AgSbS2 (Cc): theory against experiment

Volume: measured: 23.17 Å³/atom (diffraction) | calculated: r2SCAN 23.08 Å³/atom
Band gap: measured: 1.72 eV (miargyrite, monoclinic, powder, diffuse reflectance spectroscopy) | calculated: r2SCAN 0.54 eV; HSE06 0.95 eV
Density: measured: 5.29 g/cm³ (miargyrite, calculated from X-ray cell); 5.25 g/cm³ (miargyrite) | calculated: r2SCAN 5.28 g/cm³